{"formula": "Sn2ZnCuO6", "sg": "R3, No. 146", "xc": "r²SCAN", "calculated band gap [eV]": 0.00}
{"formula": "NiPtSi2", "sg": "Pmn21, No. 31", "case": "+2% uniaxial strain along [100], other dimensions held", "xc": "GGA-PBEsol", "density of states within about 0.2 eV of the Fermi level [states/eV per atom]": 0.278, "energy relative to the unstrained cell [meV/atom]": 4.029, "uniaxial stress, positive in tension [GPa]": 4.835}
{"formula": "MoSSe", "case": "2D slab", "xc": "GGA-PBE", "energy of formation [eV/atom]": -0.78}
{"formula": "L10 AuCu", "sg": "P4/mmm", "case": "-2% biaxial strain in the (001) plane", "xc": "GGA-PBE", "remark": "without LO-TO splitting", "top optical phonon [cm-1]": 189}
{"formula": "NiAl2", "sg": "P-3m1", "case": "+1.5% biaxial strain in the (0001) plane, other dimensions held", "xc": "GGA-PBEsol", "remark": "without LO-TO splitting", "top optical phonon [cm-1]": 348}
{"formula": "AlTlSb2", "sg": "P-4m2, No. 115", "xc": "GGA-PBEsol", "lattice constant a [Å]": 4.520, "lattice constant c [Å]": 6.407, "density [g/cm³]": 6.024, "mean distance to the nearest neighbour [Å]": 2.733}
{"formula": "cubic ScN", "case": "-1% biaxial strain in the (001) plane", "xc": "GGA-PBEsol", "lowest optical phonon at the zone centre (negative if imaginary) [cm⁻¹]": 279.9}
{"formula": "PbZnSc2", "sg": "P4/mmm, No. 123", "case": "+4.5% uniaxial strain along [100]", "xc": "PET-OMat-S (machine-learned potential)", "lowest optical phonon at the zone centre (negative if imaginary) [cm⁻¹]": 78.42}
{"formula": "PtPd3", "sg": "Pm-3m, No. 221", "case": "on the lattice of Fe3Pt", "xc": "GGA-PBE", "bulk modulus [GPa]": 425}
{"formula": "Ga3Ag3Ca2", "sg": "Pm, No. 6", "case": "-3% biaxial strain in the (010) plane", "xc": "GGA-PBE", "lattice constant a [Å]": 5.760, "lattice constant b [Å]": 4.594, "lattice constant c [Å]": 6.892, "density [g/cm³]": 6.135, "mean distance to the nearest neighbour [Å]": 2.823, "shortest distance from Ca to its first shell of neighbours [Å]": 3.055}
{"formula": "Al3InMg2O8", "sg": "Cm, No. 8", "xc": "HSE06@PBE", "calculated band gap [eV]": 4.70}
{"formula": "BaSrNiAsO6", "sg": "F-43m", "xc": "MACE-MPA-0 (machine-learned potential)", "remark": "without LO-TO splitting", "top optical phonon [cm-1]": 653}
{"formula": "VMoNb2O8", "sg": "Pm, No. 6", "case": "-2% uniaxial strain along [100]", "xc": "GGA-PBEsol", "longest distance from Nb to its first shell of neighbours [Å]": 2.067, "mean transverse strain [%]": 0.791}
{"formula": "Cu3Au-type Cu3Pt", "case": "at 5 GPa", "xc": "GGA-PBE", "remark": "doubtful", "density of states within about 0.2 eV of the Fermi level [states/eV per atom]": 0.448, "mean Fermi velocity [10⁵ m/s]": 5.284}
{"formula": "Nb5W3", "sg": "Cmm2, No. 35", "xc": "r²SCAN", "density [g/cm³]": 12.33, "mean distance to the nearest neighbour [Å]": 2.770, "lattice constant a [Å]": 3.236, "lattice constant b [Å]": 4.574, "lattice constant c [Å]": 18.49, "mean distance from the Nb site to its 8 nearest neighbours [Å]": 2.829}
{"formula": "HfTi2VO8", "sg": "Imm2", "xc": "DFT-LDA", "remark": "doubtful: it includes the strain energy of another functional's geometry", "energy of formation [eV/atom]": -3.30}
{"formula": "WC-type WN", "xc": "optB88-vdW", "density of states at the Fermi level [states/eV per atom]": 0.518, "mean Fermi velocity [10⁵ m/s]": 6.951}
{"formula": "GeSSe", "case": "2D slab", "xc": "GGA-PBEsol", "remark": "doubtful", "ionization energy [eV]": 5.59}
{"formula": "Au2Se3", "sg": "Fdd2", "xc": "RPBE", "energy of formation [eV/atom]": 0.13}
{"formula": "SnGeO4", "sg": "Cmmm, No. 65", "xc": "GW (G0W0@LDA)", "calculated smallest direct gap [eV]": 2.864}
{"formula": "ZnMgSi2N4", "sg": "P21, No. 4", "case": "-0.8% uniaxial strain along [100]", "xc": "GGA-PBEsol", "lattice constant a [Å]": 5.211, "lattice constant b [Å]": 5.025, "lattice constant c [Å]": 6.368, "density [g/cm³]": 4.021, "mean distance to the nearest neighbour [Å]": 1.818, "shortest distance from Mg to its first shell of neighbours [Å]": 2.055}
{"formula": "PdRb2C2", "sg": "P-3m1, No. 164", "case": "+1.5% biaxial strain in the (0001) plane", "xc": "GW (G0W0@LDA)", "calculated smallest direct gap [eV]": 2.347, "lab value": "unstrained PdRb2C2 (P-3m1): smallest direct gap = 2.77 eV (powder, diffuse reflectance)"}
{"formula": "low quartz (SiO2)", "xc": "GGA-PBE", "lattice constant a [Å]": 5.023, "lattice constant c [Å]": 5.518, "density [g/cm³]": 2.482, "mean distance to the nearest neighbour [Å]": 1.636, "shortest distance from Si to its first shell of neighbours [Å]": 1.636, "longest distance from Si to its first shell of neighbours [Å]": 1.639, "lab value": "a = 4.916, c = 5.408 Å (298 K, diffraction), density = 2.65 g/cm³ (β-quartz (low-temperature, trigonal), 298 K)"}
{"formula": "BaLiAs", "sg": "P-6m2, No. 187", "xc": "MACE-MPA-0 (machine-learned potential)", "energy of formation [eV/atom]": -0.95}